AsIn<sub>3</sub>P<sub>2</sub> (I-4m2) by PET-OMAD-S (machine-learned potential) => ΔH<sub>f</sub> -0.20 eV/atom
α-quartz O<sub>2</sub>Si, ε<sub>biax</sub> = +2% in the (0001) plane, all other strains zero by PET-OMat-S (machine-learned potential) => total energy per atom referenced to zero strain 3.060 meV/atom, average in-plane stress (tensile positive) 1.752 GPa
GeO<sub>4</sub>Pb (I4<sub>1</sub>md) by DFT (PBEsol) => highest phonon frequency at q = 0 for the cell used in the calculation 729.4 1/cm
AsGa by DFT (PBEsol) => ρ 5.296 g/cm3, mean nearest-neighbour (NN) spacing 2.451 Å, unit cell dimension a 5.661 Å, average distance from the As site to its 4 nearest neighbors 2.451 Å; vs measured: density = 5.32 g/cm³ (cubic, 298 K), a = 5.65 Å (zincblende, 298 K)
CMoNNb (P3m1) by DFT (PBEsol) => elastic-constant Debye temperature T<sub>D</sub> 749.9 K
GaSb, +0.75% (110) biaxial strain by LAK (remark: doubtful: so small a gap may close between the k-points) => calculated E<sub>g</sub> 0.05 eV; vs measured: unstrained GaSb (ZnS type, F-43m): band gap = 0.7 eV (298 K)
CMoTi (I-4m2), in the VMoC lattice by DFT (PBEsol) => density of electronic states g(E) within roughly 0.2 eV on either side of the Fermi level 0.576 states/eV per atom, unscreened plasma energy averaged over polarisation directions 3.425 eV, intraband plasma frequency ω<sub>p</sub> (E ∥ ab) 3.667 eV, c-axis Drude plasma frequency 2.879 eV, ρ × λ (directional average) 13.36 10⁻¹⁶ Ω m², basal-plane ρλ 12.50 10⁻¹⁶ Ω m²
ScInN2 (P4/mmm) by DFT (PBEsol) => ΔH<sub>f</sub> -0.91 eV/atom
zinc-blende InP (F-43m) by GFN1-xTB (tight binding) => volume 26.7 Å³/atom; vs measured: volume = 25.41 Å³/atom (diffraction)
CsCl-type AgSc by DFT-LDA => volume 18.6 Å³/atom; vs measured: volume = 19.86 Å³/atom (diffraction)
zinc-blende BP by DFT (PBEsol) => m<sub>h</sub>* (harmonic average over directions) 0.279 mₑ
wurtzite CdS (P6<sub>3</sub>mc), at 3 GPa by DFT (PBEsol) => elastic stiffness c13 60.68 GPa, elastic stiffness c33 105.9 GPa, elastic stiffness c44 12.67 GPa, Hill-averaged Poisson ratio 0.409, aggregate compressional wave velocity V<sub>P</sub> 4.322 km/s, S-wave velocity of the polycrystalline material 1.699 km/s; vs measured: CdS (B4 (α-ZnS type), P63mc) at ambient pressure: C44 = 14.58 GPa (300 K); CdS (hexagonal, P63mc) at ambient pressure: Poisson's ratio = 0.38 (polycrystal, 293 K); CdS (hexagonal, class 6mm, P63mc) at ambient pressure: C33 = 93.8 GPa, transverse speed of sound = 1800 m/s (piezoelectrically stiffened shear mode v4D); CdS (wurtzite, P63mc) at ambient pressure: C13 = 45.67 GPa (single crystal, 300 K, adiabatic), longitudinal speed of sound = 4.24 km/s